DFT results

Q: What does DFT (r2SCAN) give for Ti5Nb (Cmmm)?
A: The electronic density of states near the Fermi level (within about 0.2 eV) is 1.814 states/eV per atom.

Q: What does vdW-DF3-opt2 give for TiSSe (P-3m1)?
A: The electronic density of states near the Fermi level (within about 0.2 eV) is 0.251 states/eV per atom.

Q: What does r2SCAN-L give for AgRhCuSi (F-43m) (on the lattice of IrRhCuSi)?
A: The electronic density of states near the Fermi level (within about 0.2 eV) is 0.439 states/eV per atom and the mean carrier speed at the Fermi energy is 7.440 10⁵ m/s.

Q: What does DFT-PBEsol give for AuAg2 (C2/m) (-1.5% biaxial strain parallel to (001))?
A: The electronic density of states near the Fermi level (within about 0.2 eV) is 0.261 states/eV per atom, the E_strain is 3.809 meV/atom and the average of the two in-plane principal stresses (tension taken as positive) is -2.684 GPa.

Task: estimate the DFT-PBEsol result for WRuAg2 (Cmcm).
Answer: electronic density of states near the Fermi level (within about 0.2 eV) 0.579 states/eV per atom

Task: estimate the v2-sregTM result for Hf4AlP (I422).
Answer: electronic density of states near the Fermi level (within about 0.2 eV) 0.373 states/eV per atom

Q: What does MS2 give for LaZnGaAl2 (Imm2)?
A: The electronic density of states near the Fermi level (within about 0.2 eV) is 0.277 states/eV per atom.

Task: estimate the DFT (r2SCAN) result for LaCu2Zn2B (P4/mmm).
Answer: electronic density of states near the Fermi level (within about 0.2 eV) 0.552 states/eV per atom, free-carrier plasma energy averaged over all directions 4.086 eV, ab-plane unscreened plasma frequency 4.587 eV, direction-averaged resistivity scaling figure of merit (ρ0λ) 13.64 10⁻¹⁶ Ω m² and bulk resistivity × MFP, basal plane 11.27 10⁻¹⁶ Ω m²

Q: What does rMS-RPBEl give for InAl3N2As2 (P3m1) (on the lattice of GaAl3N2As2)?
A: The electronic density of states near the Fermi level (within about 0.2 eV) is 0.087 states/eV per atom.

Q: What does DFT (r2SCAN) give for Ti4TaCo3 (P4/mmm) (-0.8% axial strain in the [110] direction)?
A: The electronic density of states near the Fermi level (within about 0.2 eV) is 0.996 states/eV per atom, the E_strain is 0.447 meV/atom and the uniaxial stress (tension positive) is -1.116 GPa.

Task: estimate the DFT (r2SCAN) result for TiW2RuN2 (Imm2).
Answer: electronic density of states near the Fermi level (within about 0.2 eV) 0.380 states/eV per atom, free-carrier plasma energy averaged over all directions 2.558 eV and direction-averaged resistivity scaling figure of merit (ρ0λ) 25.64 10⁻¹⁶ Ω m²

Q: What does LDA+U give for Pb2CrO4 (I4/mmm) (using the Ba2CrO4 cell parameters)?
A: The electronic density of states near the Fermi level (within about 0.2 eV) is 0.415 states/eV per atom, the spin polarisation in the vicinity of the Fermi level is 98.85 % and the maximum spin magnetic moment on a single atom is 2.228 Bohr magnetons.

Q: What does DFT (LDA) give for PtAgCu6 (P4/mmm)?
A: The electronic density of states near the Fermi level (within about 0.2 eV) is 0.259 states/eV per atom.

Task: estimate the DFT (r2SCAN) result for Hf3TaN3 (R3m).
Answer: electronic density of states near the Fermi level (within about 0.2 eV) 0.385 states/eV per atom

Q: What does MS2 give for La2Rh (R-3m) (-2.4% (0001) biaxial strain, out-of-plane dimension fixed)?
A: The electronic density of states near the Fermi level (within about 0.2 eV) is 1.068 states/eV per atom and the mean carrier speed at the Fermi energy is 3.534 10⁵ m/s.

Q: What does HISS give for Mg2PtSn (P63/mmc)?
A: The electronic density of states near the Fermi level (within about 0.2 eV) is 0.150 states/eV per atom.

Q: What does WC give for LaPd2Ga (R-3m) (using the LaPd2Sn cell parameters)?
A: The electronic density of states near the Fermi level (within about 0.2 eV) is 0.579 states/eV per atom and the mean carrier speed at the Fermi energy is 5.322 10⁵ m/s.

Q: What does DFT (r2SCAN) give for Ti4CO (P2/m)?
A: The electronic density of states near the Fermi level (within about 0.2 eV) is 0.826 states/eV per atom.

Q: What does DFT (LDA) give for Sc3GeS2 (P-3m1)?
A: The electronic density of states near the Fermi level (within about 0.2 eV) is 0.412 states/eV per atom.

Task: estimate the LAK result for Ba2IrO4 (I4/mmm) (+2.4% shear strain between [100] and [001]).
Answer: electronic density of states near the Fermi level (within about 0.2 eV) 0.506 states/eV per atom

Task: estimate the hybrid DFT (HSE06) result for AgRu2 (I4/mcm).
Answer: electronic density of states near the Fermi level (within about 0.2 eV) 0.591 states/eV per atom

Task: estimate the DFT (r2SCAN) result for D03 Ta3W (Fm-3m).
Answer: electronic density of states near the Fermi level (within about 0.2 eV) 0.995 states/eV per atom, mean carrier speed at the Fermi energy 6.442 10⁵ m/s, free-carrier plasma energy averaged over all directions 8.371 eV and direction-averaged resistivity scaling figure of merit (ρ0λ) 5.069 10⁻¹⁶ Ω m²

Task: estimate the BLYP result for HfNb4 (R-3m) (on the lattice of TiNb4).
Answer: electronic density of states near the Fermi level (within about 0.2 eV) 1.481 states/eV per atom

Task: estimate the DFT (r2SCAN) result for SrZn2GaSn (Imm2).
Answer: electronic density of states near the Fermi level (within about 0.2 eV) 0.217 states/eV per atom, isotropic shear modulus μ (Hill approximation) 34.80 GPa, Young's modulus E in the Hill approximation 86.33 GPa, polycrystalline Poisson's ratio ν (Hill average) 0.240, polycrystalline longitudinal elastic wave velocity vl 4.070 km s⁻¹ and transverse sound velocity vt of the polycrystalline aggregate 2.379 km s⁻¹

Q: What does DFT-PBEsol give for TiB3 (C2/m)?
A: The electronic density of states near the Fermi level (within about 0.2 eV) is 0.205 states/eV per atom.

Task: estimate the DFT-PBEsol result for MgIn2 (Cmmm).
Answer: electronic density of states near the Fermi level (within about 0.2 eV) 0.411 states/eV per atom, isotropic shear modulus μ (Hill approximation) 10.87 GPa, Young's modulus E in the Hill approximation 30.18 GPa, free-carrier plasma energy averaged over all directions 8.247 eV, direction-averaged resistivity scaling figure of merit (ρ0λ) 9.380 10⁻¹⁶ Ω m² and polycrystalline Poisson's ratio ν (Hill average) 0.388

Q: What does r2SCAN-L give for AgNi3Al4 (Cmmm)?
A: The electronic density of states near the Fermi level (within about 0.2 eV) is 0.325 states/eV per atom.

Task: estimate the hybrid DFT (HSE06) result for germanium (P-62m) (remark: doubtful: differences from other cells or methods may come from unequal k-meshes, smearings or other settings).
Answer: electronic density of states near the Fermi level (within about 0.2 eV) 0.413 states/eV per atom

Q: What does DFT (LDA) give for Ga2Al2PSb3 (R3m)?
A: The electronic density of states near the Fermi level (within about 0.2 eV) is 0.048 states/eV per atom.

Q: What does DFT-PBEsol give for Mg3Cd (Fm-3m)?
A: The electronic density of states near the Fermi level (within about 0.2 eV) is 0.387 states/eV per atom and the mean carrier speed at the Fermi energy is 11.27 10⁵ m/s.

Task: estimate the DFT (r2SCAN) result for rock-salt zirconium mononitride (uniaxial strain ∥ [001]: +2.4%, transverse dimensions constant).
Answer: electronic density of states near the Fermi level (within about 0.2 eV) 0.335 states/eV per atom, mean carrier speed at the Fermi energy 10.05 10⁵ m/s, free-carrier plasma energy averaged over all directions 8.750 eV, ab-plane unscreened plasma frequency 8.836 eV, intraband plasma frequency ωp (E ∥ c) 8.573 eV and direction-averaged resistivity scaling figure of merit (ρ0λ) 6.790 10⁻¹⁶ Ω m²
In the lab, ZrN (Fm-3m) shows a plasma energy of 8.08 eV (film, Drude-Lorentz fit to a published dielectric function), a plasma energy of 8.07 eV (at room temperature, by spectroscopic ellipsometry, on an epitaxial film) and a plasma energy of 7.35 eV (film, 295 K, Drude-Lorentz fit to published optical spectra).

Task: estimate the optB88-vdW result for Hf3CN2 (Immm) (on the lattice of Hf3BN2).
Answer: electronic density of states near the Fermi level (within about 0.2 eV) 0.265 states/eV per atom